CuAl2AsSe2 (I-4m2) | hybrid DFT (HSE06) | calculated Eg^dir: 1.849 eV
RbBaHgBi (F-43m) | hybrid DFT (HSE06) | calculated Eg^dir: 1.389 eV
(010) ordered SnS0.5Te0.5 surface (Pmc21), slab thickness = 4.6 Å | HISS (remark: doubtful: the cells may differ in a second way, such as a distortion that only some of them made, so their differences needn't come from the stated change) | calculated Eg^dir: 2.058 eV
PbI2 (P3m1), nanosheet, thickness of 2 layers | hybrid DFT (HSE06) | calculated Eg^dir: 3.217 eV [measured: PbI2 (R-3m): band gap = 2.98 eV (film, 1 layer, scanning tunnelling spectroscopy)]
RbNaMgO2, film, in (001) orientation,, ≈9-Å-thick layer, indices in the ordered crystal's lattice basis | DFT (PBEsol) | calculated Eg^dir: 1.718 eV
(0001) Mg3V2O8 surface (R-3m), slab thickness = 13.7 Å | hybrid DFT (HSE06) | calculated Eg^dir: 2.937 eV [measured: bulk Mg3V2O8 (Cmce): optical gap = 3.85 eV (fundamental absorption boundary, optical absorption)]
Li2PbGeS3Se (Cm), (010) surface, 9.2 Å film | HSE03 | calculated Eg^dir: 2.817 eV
(11-20) BaCdOS surface (P63mc), slab thickness = 6.3 Å | DFT (PBEsol) | calculated Eg^dir: 2.078 eV
(11-20) RbBS2 surface (R-3c), slab thickness = 7.9 Å | HISS+SOC | calculated Eg^dir: 4.146 eV
(100) CdHg2SSe2 surface (Cmc21), slab thickness = 12.8 Å | hybrid DFT (HSE06) | calculated Eg^dir: 1.533 eV
Tl2TeCl2Br4 (C2/m) | r2SCAN+rVV10 | calculated Eg^dir: 2.502 eV
TlSe-type InGaSe2 (I4/mcm), (100) surface, 4.1 Å film | hybrid DFT (HSE06) | calculated Eg^dir: 0.364 eV
Ba2ZnBi2 (Cmc21), (100) surface, 4.9 Å film | EV93 | calculated Eg^dir: 0.737 eV
(10-10) ordered PbSnS1.5Se0.5 surface (R-3m), slab thickness = 4.8 Å | HISS | calculated Eg^dir: 0.953 eV
CeO2, (111) film, about 9 Å thick, with S for the outermost O | DFT (r2SCAN) | calculated Eg^dir: 1.384 eV
(11-20) CsLi2BiBr6 surface (R-3), slab thickness = 6.9 Å | DFT (r2SCAN) | calculated Eg^dir: 3.293 eV
(001) ZnAs2 surface (P43212), slab thickness = 9.7 Å | DFT (r2SCAN) | calculated Eg^dir: 1.728 eV [measured: bulk ZnAs2 (P21/c): band gap = 0.92 eV]
(010) BaWN3 surface (C2/m), slab thickness = 3.9 Å | hybrid DFT (HSE06) | calculated Eg^dir: 1.597 eV
Ge2SeTe (R3m), (11-20) surface, 6.1 Å film | hybrid DFT (HSE06) | calculated Eg^dir: 1.272 eV
(010) TlHfS2F surface (P21/m), slab thickness = 7.3 Å | hybrid DFT (HSE06) | calculated Eg^dir: 3.388 eV
Bi3SbS2Te4 (Pm), nanosheet, thickness of 2 layers | rVV10 | calculated Eg^dir: 0.427 eV
(010) CdSnHg2Se4 surface (Pmn21), slab thickness = 15.0 Å | N12 | calculated Eg^dir: 0.966 eV
Na2CN2 (C2/m), (100) surface, 9.5 Å film | hybrid DFT (HSE06) | calculated Eg^dir: 3.622 eV
MgAcReO6 (P312), (11-20) surface, 7.9 Å film | HSEsol | calculated Eg^dir: 2.201 eV
HgHI (P1) | PBEsol+D3 | calculated Eg^dir: 1.654 eV
CaZnOS (P63mc), (11-20) surface, 3.7 Å film | DFT (r2SCAN) | calculated Eg^dir: 3.581 eV [measured: bulk CaZnOS (P63mc): band gap = 4.27 eV (powder, diffuse reflectance)]
(11-20) SrRuOsO6 surface (P312), slab thickness = 5.3 Å | mBEEF | calculated Eg^dir: 0.517 eV
(110) Nowotny–Juza LiZnAs surface, slab thickness = 8.3 Å | hybrid DFT (HSE06) | calculated Eg^dir: 1.667 eV [measured: bulk LiZnAs (F-43m): band gap = 1.5 eV (direct)]
(11-20) CsRbO surface (R3m), slab thickness = 4.1 Å | hybrid DFT (HSE06) | calculated Eg^dir: 1.468 eV
RbMgSb (P4/nmm), (100) surface, 7.3 Å film | HSEsol+SOC | calculated Eg^dir: 1.192 eV
(100) K2MgH3F surface (Immm), slab thickness = 9.9 Å | HISS | calculated Eg^dir: 4.546 eV
(010) GeSi2 surface (P21/m), 7.8 Å layer with hydrogen surface passivation | hybrid DFT (HSE06) | calculated Eg^dir: 1.832 eV | E_surf with the bulk solid and H2 molecules as reference states: 0.157 J m⁻²